Computed values

crystal, symmetry, functional, result, experiment
BiZrGe2O8, I-4m2, DFT (r2SCAN), number of electrons in occupied 6s states per Bi atom 1.5; occupied Bi 6s band center relative to the Fermi level -8.53 eV; number of electrons in occupied 6p states per Bi atom 1.1; occupied Bi 6p band center relative to the Fermi level -5.02 eV; number of electrons in occupied 4d states per Zr atom 1.7; occupied Zr 4d band center relative to the Fermi level -4.23 eV, -
Cu8Ga, I4/mmm, DFT (r2SCAN), orbital-resolved DOS at E_F for Cu 3d (eV⁻¹ per Cu atom) 0.11; orbital-resolved DOS at E_F for Ga 4s (eV⁻¹ per Ga atom) 0.10; orbital-resolved DOS at E_F for Ga 4p (eV⁻¹ per Ga atom) 0.51, -
CaZnPb, P63mc, DFT (r2SCAN), L* (CIELAB colour) 86; CIELAB a* -5; b* 1; metric chroma C*_ab 5, -
scandium orthoniobate, I41/a, GW (G0W0@r2SCAN), computed direct band gap 5.54 eV; Z factor at the valence band edge 0.76; Z factor at the conduction band edge 0.79; computed E_g^SOC 5.32 eV; computed min. direct gap (incl. SOC) 5.54 eV, "ScNbO4 (monoclinic wolframite-type, P2/c): band gap 4.8 eV (powder, UV-vis diffuse reflectance)"